{"compound": "hexagonal HfIrGa", "space_group": "P-62m", "method": "DFT-PBEsol", "heat of formation [eV atom⁻¹]": -0.85}
{"compound": "monoclinic Mn3Cu", "space_group": "C2/m", "method": "DFT (r2SCAN)", "modulus of rigidity (G) [GPa]": 56, "modulus of elasticity [GPa]": 141}
{"compound": "orthorhombic Ca2AuZn5", "space_group": "Cmcm", "system": "(021) surface plane", "method": "DFT (r2SCAN)", "surface energy σ [J m⁻²]": 0.92}
{"compound": "monoclinic CdGa2Cl8", "space_group": "Pc", "method": "r²SCAN+rVV10", "atomic volume [A^3/atom]": 26.4}
{"compound": "rhombohedral La2MgTiO6", "space_group": "R-3", "method": "hybrid DFT (HSE06)", "calculated E_gap [eV]": 4.97}
{"compound": "rhombohedral Zr3C", "space_group": "R-3m", "system": "dilute solid solution of yttrium", "method": "DFT (r2SCAN)", "E_sol(Y) [eV]": 0.26, "enthalpy of solution of Y at saturation [eV]": 0.26, "Y solute misfit volume ΔV [Å³]": 6.1}
{"compound": "tetragonal Cd3BeS4", "space_group": "I-42m", "system": "(102) surface plane", "method": "r²SCAN+rVV10", "surface energy σ [J m⁻²]": 0.61}
{"compound": "orthorhombic Sc2TaC3", "space_group": "Immm", "method": "DFT (r2SCAN)", "volumetric mass density [g/cm^3]": 7.11, "energy relative to the most stable decomposition products [meV/atom]": 74, "cohesive energy (E_coh) [eV atom⁻¹]": 7.15, "density of states at the Fermi level [per eV per atom]": 0.36}
{"compound": "monoclinic TeSO4", "space_group": "Cc", "method": "G0W0 with the Bethe-Salpeter equation (from r²SCAN)", "remark": "estimated for the indirect exciton, with the direct one at 4.69 eV", "calculated optical gap E_opt from G_0W_0 plus the Bethe-Salpeter equation [eV]": 4.34}
{"compound": "hexagonal Hf3Pd3Al2", "space_group": "P63/mcm", "system": "(10-12) surface plane", "method": "DFT (r2SCAN)", "surface energy σ [J m⁻²]": 1.88}
{"compound": "Hf5N4", "space_group": "P-3m1", "method": "DFT (r2SCAN)", "heat of formation [eV atom⁻¹]": -1.73}
{"compound": "rhombohedral Sc3Ni2", "space_group": "R-3", "system": "(21-31) surface plane, NSP calculation", "method": "DFT (r2SCAN)", "workfunction [eV]": 3.59}
{"compound": "Mg16Cr7N24Te", "space_group": "Pm", "method": "DFT (r2SCAN)", "heat of formation [eV atom⁻¹]": -0.78}
{"compound": "rhombohedral AlSbO3", "space_group": "R3m", "method": "DFT (LDA)", "atomic volume [A^3/atom]": 10.9}
{"compound": "tetragonal ZrSb2", "space_group": "I4/mcm", "method": "DFT (r2SCAN)", "bulk elastic modulus [GPa]": 92}
{"compound": "Ba2GeP2", "space_group": "P21/c", "method": "hybrid DFT (HSE06)", "calculated E_gap [eV]": 0.95}
{"compound": "BaSr4O5", "space_group": "I4/m", "method": "hybrid DFT (HSE06)", "calculated direct gap Eg^dir [eV]": 4.08}
{"compound": "triclinic YBi7Zn16V8O48", "space_group": "P1", "method": "DFT (r2SCAN)", "bulk elastic modulus [GPa]": 86}
{"compound": "cubic Sc6Ir7Ga16", "space_group": "Fm-3m", "method": "DFT (r2SCAN)", "magnetic moment [μB/atom]": 0.00}
{"compound": "cubic LiCuTe", "space_group": "F-43m", "method": "r²SCANh", "magnetic moment [μB/atom]": 0.00}
{"compound": "triclinic SbPS4", "space_group": "P-1", "system": "neutral S monovacancy (V_{S}), S-rich", "method": "r²SCAN+rVV10", "defect formation enthalpy ΔHf [eV]": 1.14}
{"compound": "tetragonal Zr3Ga2", "space_group": "P4/mbm", "system": "(201) surface plane, slab: large", "method": "RPBE", "RPBE-calculated oxygen adsorption energy ΔE_O* [eV]": -3.009}
{"compound": "tetragonal Hf2GeSb3", "space_group": "P-4m2", "method": "DFT (r2SCAN)", "atomic volume [A^3/atom]": 22.3}
{"compound": "ScPt6Sb", "space_group": "P4/mmm", "system": "(111) surface", "method": "r²SCAN+rVV10", "surface energy σ [J m⁻²]": 1.83}
{"compound": "monoclinic Cu2CdSiTe2S2", "space_group": "C2", "system": "(100) surface plane", "method": "the study of adsorption in HSE06+D4 (starting from r²SCAN's structures)", "ΔE_ads of H (HSE06-D4) [eV]": 1.35}
{"compound": "triclinic PtB26N27", "space_group": "P1", "method": "r²SCAN+rVV10", "modulus of rigidity (G) [GPa]": 91, "modulus of elasticity [GPa]": 222}
{"compound": "cubic In7Ga24VN32", "space_group": "P-43m", "system": "(111) surface plane", "method": "DFT (r2SCAN)", "surface energy σ [J m⁻²]": 2.16}
{"compound": "LaMgGa3O7", "space_group": "Cmm2", "method": "an estimate of Ce³⁺'s light (PBEsol ΔSCF and a learned potential's force constants, scaled to measurement)", "estimated photon energy of 5d → 4f emission from trivalent cerium [eV]": 2.80}
{"compound": "rhombohedral SnBi2Se", "space_group": "R-3m", "method": "r²SCAN+rVV10", "volumetric mass density [g/cm^3]": 8.70, "energy relative to the most stable decomposition products [meV/atom]": 180, "cohesive energy (E_coh) [eV atom⁻¹]": 2.87, "density of states at the Fermi level [per eV per atom]": 0.07}
{"compound": "ThCu6Si2", "space_group": "P4/mmm", "method": "hybrid DFT (HSE06)", "calculated E_gap [eV]": 0.00}
{"compound": "tetragonal La2Pt4AlSi3", "space_group": "P-4m2", "method": "DFT (r2SCAN)", "bulk elastic modulus [GPa]": 148}
{"compound": "trigonal CaCd2P2", "space_group": "P-3m1", "method": "r²SCAN+rVV10", "heat of formation [eV atom⁻¹]": -0.72}